Computed values

At the LDA level, Pt4Au [I4/m] shows a density of states within about 0.4 eV of the Fermi level of 1.273 states/eV per atom. According to PET-MAD-S 1.6 (machine-learned potential), ZrV2Ru3 [P4/mmm] has an elastic constant C44 of 41.30 GPa, a Poisson's ratio (Hill average) of 0.329, a longitudinal speed of sound in a polycrystal of 5.242 km/s, a transverse speed of sound in a polycrystal of 2.646 km/s and an elastic Debye temperature of 358.6 K. At the PET-OMat-S (machine-learned potential) level, MoAu3Zn2 [P4/mmm] shows a shear modulus (Hill average) of 35.79 GPa, a Young's modulus (Hill average) of 98.44 GPa, an elastic constant C11 of 166.1 GPa, an elastic constant C12 of 117.2 GPa, an elastic constant C13 of 117.1 GPa and an elastic constant C33 of 150.8 GPa. According to PBEsol, Ag3TiF7 [R3m] (+2% uniaxial strain along [11-20]) has an energy relative to the unstrained cell of 0.525 meV/atom and a uniaxial stress, positive in tension of 0.642 GPa. At the PBEsol level, InBSb2 [P-4m2] shows an elastic Debye temperature of 243.8 K. According to MS1, lanthanum scandium oxide [P2_1/m] has a mean electron effective mass of 0.81 electron masses. According to PBEsol, Ge7S2SeTe4 [R3m] has a volume of 23.4 Å³ per atom. At the HSE06 level, Sr2CuInO3S [P4/nmm] shows a calculated smallest direct gap of 2.001 eV. In the lab, it shows a band gap of 2.29 eV (powder, diffuse reflectance). At the HSE06 level, cubic zinc(II) selenide (+1.8% shear strain between [110] and [001]) shows a calculated band gap of 2.38 eV. In the lab, unstrained ZnSe (F-43m) shows a band gap of 2.6 eV (0 K). According to PBEsol+D3(BJ), BeZnCd2SeTe3 [Amm2] has a hole mass (harmonic mean over directions) of 0.184 m_e. At the r2SCAN level, ScTi4Cu [P4/mmm] shows a density of 4.754 g/cm³, a mean distance to the nearest neighbour of 2.763 Å, a lattice constant a of 2.896 Å, a lattice constant c of 12.49 Å and a mean distance from the Ti site to its first shell of neighbours of 2.922 Å. At the r2SCAN level, Hf6ScInN2 [Amm2] shows a density of 11.48 g/cm³, a mean distance to the nearest neighbour of 2.372 Å, a lattice constant a of 9.474 Å, a lattice constant b of 3.222 Å, a lattice constant c of 11.93 Å and a mean distance from In to its 11 nearest neighbours of 3.130 Å.